Compound; Space group; System; Theory; Remark; Result; experimental value
monoclinic MgMnTe2; Cm; -; DFT (PBEsol); -; "cell length a 7.664 Å; b-axis lattice constant 4.495 Å; unit-cell parameter c 7.287 Å; mass density 4.424 g/cm3; average nearest-neighbour interatomic distance 2.700 Å; cell angle beta (conventional cell) 90.58 °"; -
rhombohedral Li2Sn2C3; R3m; at 2 GPa; PBE+D3; -; DOS near EF (about ±0.2 eV) 0.331 states/eV per atom; -
hexagonal Na2PbSn; P6_3/mmc; -; PET-OMat-S (machine-learned potential); -; V/N 31.1 Å³/atom; -
Cs2Pb2Br3I3; Pmmm; at 0.5 GPa; SevenNet-0 (machine-learned potential); -; V/N 46.7 Å³/atom; -
tetragonal HfWO4; P4/mmm; -; DFT (PBE); -; lowest optical-branch frequency at the BZ center (negative for an imaginary mode) 49.53 cm^-1; -
monoclinic Sc5InN6; P2/m; -2% uniaxial strain along [010]; PBEsol0; -; calculated minimum direct band gap 2.135 eV; -
trigonal ordered Si0.5Sn0.5; P3m1; -1.5% biaxial strain in the (0001) plane; DFT (PBE); -; perpendicular strain ε⊥ along the (0001) normal 0.590 %; -
YScAlInN4; Cm; -1.2% uniaxial strain along [001]; DFT (PBE); -; "mh* (harmonic average over directions) 0.627 m₀; E_strain 0.712 meV/atom; applied uniaxial stress (σ > 0 for tension) -1.425 GPa"; -
orthorhombic Nb3HfO8; C222; -; SevenNet-0 (machine-learned potential); doubtful: it relaxed to a cell whose proportions differ from the given one's by over 8%; lowest optical-branch frequency at the BZ center (negative for an imaginary mode) -112.4 cm^-1; -
hexagonal ordered Ge0.75Si0.25; P-6m2; +2% uniaxial strain along [0001], other dimensions held; SCAN; -; calculated minimum direct band gap 0.444 eV; -
rhombohedral ordered ZnS0.2Se0.4Te0.4; R3m; -1.2% uniaxial strain along [11-20]; Stillinger-Weber (force field); -; "E_strain 1.261 meV/atom; applied uniaxial stress (σ > 0 for tension) -1.363 GPa"; -
NbCo2; Fd-3m; on the lattice of MoCo2; DFT (PBEsol); -; "average nearest-neighbour interatomic distance 2.443 Å; ⟨d⟩ from the Nb site to its 16 NNs 2.739 Å"; -
ZrSi5C5Sn; P3m1; -; DFT (PBEsol); -; "mass density 4.364 g/cm3; average nearest-neighbour interatomic distance 1.970 Å; cell length a 3.159 Å; unit-cell parameter c 18.08 Å; ⟨d⟩ from the Zr site to its 4 NNs 2.791 Å"; -
trigonal ordered Bi2Se0.75S0.25; P3m1; -; PW91; -; DOS near EF (about ±0.4 eV) 0.449 states/eV per atom; -
rhombohedral ordered Na0.5Li0.5NbO3; R3; +2.25% shear strain between [0001] and [1-100]; HSE06@PBE; -; calculated minimum direct band gap 5.054 eV; -
anatase TiO2; I4_1/amd; -; CHGNet 0.3.0 (machine-learned potential); -; V/N 11.7 Å³/atom; volume 11.35 Å³/atom (298 K, diffraction)
monoclinic Zn3Al2SnO8; Cm; -; MACE-MPA-0 (machine-learned potential); -; bulk modulus B 164 GPa; -
zinc blende AlP; -; -2.4% biaxial strain in the (110) plane; GW (G0W0 from PBE); -; calculated minimum direct band gap 4.018 eV; unstrained AlP (F-43m): smallest direct gap 3.6 eV (298 K, at zone centre)
orthorhombic CrFeNi2; Pmmm; +1.6% biaxial strain in the (001) plane; DFT (PBE); -; "DOS near EF (about ±0.4 eV) 1.061 states/eV per atom; largest local magnetic moment (spin contribution) 2.569 μB; E_strain 6.673 meV/atom; mean in-plane stress (negative in compression) 6.141 GPa"; -
cubic PbCrO3; Pm-3m; -; DFT-LDA; not the ground state; "DOS near EF (about ±0.2 eV) 0.674 states/eV per atom; spin polarization near the Fermi level 74.79 %; largest local magnetic moment (spin contribution) 1.659 μB"; ordered moment 1.9 μB (for Cr, 4.2 K)
MnGa2Se4; I-42m; -1.6% biaxial strain in the (001) plane; SevenNet-0 (machine-learned potential); -; "E_strain 2.442 meV/atom; mean in-plane stress (negative in compression) -0.964 GPa"; -
Cu2O; Pn-3m; -; revPBE; -; V/N 13.5 Å³/atom; volume 12.96 Å³/atom (diffraction)
Na6MnAs3P; P63mc; -; DFT (PBE); -; ΔHf -0.33 eV per atom; -
rhombohedral LaSbAl2O6; R32; -; DFT (PBE); -; mh* (harmonic average over directions) 1.149 m₀; -